ScMnGe (P-62m): calculated and measured properties

Lattice constant c. Calculations give 3.857 Å with PBEsol and 3.881 Å with r2SCAN. In the lab it is 3.946 Å.

Lattice constant a. Calculations give 6.516 Å with PBEsol and 6.844 Å with r2SCAN. In the lab it is 6.677 Å.